Within GGA-PBEsol, Mo3Pt (#221) (remark: doubtful) is found to have an average band velocity magnitude at E_F of 6.034 10⁵ m/s.
half-Heusler HfPtGe was studied in GGA-PBE (remark: doubtful), where its static relative permittivity equals 21.1.
AuAg9InSn (P4mm) (+1% uniaxial strain along [001]) was studied in r²SCAN, where its unit cell dimension a equals 4.199 Å, its unit-cell edge length c equals 12.41 Å, its ρ equals 10.64 g/cm3, its average nearest-neighbor distance equals 2.928 Å, its minimum first-shell coordination distance d_min of Sn equals 2.969 Å and its longest Sn–X distance (X = first-shell neighbor) equals 2.997 Å.
KCdSb (#129) ((001) in-plane biaxial strain of -3%) was studied in PET-MAD-S 1.6 (machine-learned potential), where its V/N equals 30.8 Å^3/atom.
Within HSE06@PBE, a two-dimensional (2D) nanosheet of GaSe is found to have an electron affinity of 3.67 eV.
Within GW (G₀W₀@PBE), HfZrO4 (Cmmm) (+1.5% biaxial strain in the (001) plane, other dimensions held) is found to have a theoretical bandgap energy of 5.02 eV.
Mg3CdO4 (#221) ((001) in-plane biaxial strain of +2%) was studied in PBE+D3(BJ), where its theoretical bandgap energy equals 0.92 eV.
Within revPBE+D3(BJ), GeSn5N8 (#6) ((001) in-plane biaxial strain of +2%) (remark: doubtful: the gap is so narrow that the bands may be crossed or inverted) is found to have a theoretical bandgap energy of 0.07 eV.
HgO (#154) was studied in PBE+D3(BJ), where its lowest optical-branch frequency at the BZ center (negative for an imaginary mode) equals 37.81 1/cm.
Within PET-MAD-S 1.6 (machine-learned potential), YSc2InN4 (I4/mmm) is found to have a bulk modulus B of 182 GPa.
Fe2PtCo (#139) was studied in PET-OMat-S (machine-learned potential), where its lowest optical-branch frequency at the BZ center (negative for an imaginary mode) equals 148.9 1/cm.
Within GGA-PBE, GeSi5C6 (#156) is found to have a V/N of 10.8 Å^3/atom.
Within GGA-PBE, Cu2MgSnS4 (#164) (at a pressure of 2 GPa) is found to have a V/N of 22.2 Å^3/atom.
Within GGA-PBEsol, Ba3Mn2O8 (R-3m) (+1.5% uniaxial strain along [0001], other dimensions held) is found to have a maximum atom-resolved spin moment of 1.576 Bohr magnetons, a total energy per atom referenced to zero strain of 1.325 meV/atom and a stress along the uniaxial loading direction (positive for tension) of 2.182 GPa.
Within MACE-MPA-0+D3(BJ) (machine-learned potential), ZrSiO4 (#216) is found to have a V/N of 24.0 Å^3/atom. In experiments on ZrSiO4 (I41/amd), the volume is 10.94 Å³/atom (diffraction).
Within EAM (force field), Co2AgCu (#10) ((001) plane strained biaxially by +2.25%, remaining dimensions unchanged) is found to have a total energy per atom referenced to zero strain of 12.86 meV/atom and an average in-plane normal stress (+ tensile, − compressive) of 6.700 GPa.
Within WC, PbSrTi2O6 (#99) (uniaxial strain ∥ [110]: +3%) is found to have a total energy per atom referenced to zero strain of 8.567 meV/atom and a stress along the uniaxial loading direction (positive for tension) of 7.587 GPa.
Within GGA-PBEsol, Li2BiNbO6 (#146) ((0001) in-plane biaxial strain of -1%) is found to have a V/N of 10.9 Å^3/atom.
Within r²SCAN, Si3GeO8 (#47) is found to have a conduction-band effective mass of 0.45 m_0.
Co2NiSi6 (#164) ((0001) plane strained biaxially by -3.6%, remaining dimensions unchanged) was studied in GGA-PBEsol, where its lowest optical-branch frequency at the BZ center (negative for an imaginary mode) equals 121.9 1/cm.
ScCu2InO4 (#12) ((010) in-plane biaxial strain of +1%) was studied in GGA-PBEsol, where its total energy per atom referenced to zero strain equals 2.228 meV/atom and its average in-plane normal stress (+ tensile, − compressive) equals 2.894 GPa.
Ba2MgF6 (#164) was studied in GGA-PBE, where its theoretical bandgap energy equals 5.18 eV.
Within PET-OMat-S (machine-learned potential), TaCo2Ag (P4/mmm) is found to have a bulk modulus B of 203 GPa.
MgW (#65) ((001) in-plane biaxial strain of +1.5%) was studied in GGA-PBEsol, where its longest Mg–X distance (X = first-shell neighbor) equals 3.394 Å and its lattice strain perpendicular to the (001) planes equals -0.688 %.
Within optB86b-vdW, Sc4GaN5 (#166) is found to have a hole effective mass (harmonic mean over directions) of 0.638 m_0.
Within WC, CuSO4 (#216) is found to have a net magnetic moment μ of 0.17 Bohr magnetons per atom.
Mg2GeO4 (#164) was studied in DFT-LDA, where its conduction-band effective mass equals 0.36 m_0.
Within SevenNet-0 (machine-learned potential), TiW (#221) (uniaxial strain ∥ [111]: +2.4%) is found to have a V/N of 15.8 Å^3/atom.
Within PET-OMat-S (machine-learned potential), B20 PtAl is found to have a G_H of 73.62 GPa, a polycrystalline Young's modulus (Hill) of 194.8 GPa, a C11 of 286.7 GPa, a C12 of 131.5 GPa, a C44 of 71.06 GPa and an isotropic Poisson ratio (VRH) of 0.323.
Within revPBE, Si4C3Ge (#8) is found to have a density of electronic states g(E) within roughly 0.2 eV on either side of the Fermi level of 0.109 states/eV per atom.
Within PET-MAD-S 1.6 (machine-learned potential), Ga3Al3N5P (#156) is found to have a C44 of 84.59 GPa.
trigonal Te (uniaxial strain ∥ [11-20]: -1.5%) was studied in r2SCAN+D3(BJ), where its total energy per atom referenced to zero strain equals 0.554 meV/atom and its stress along the uniaxial loading direction (positive for tension) equals -0.322 GPa.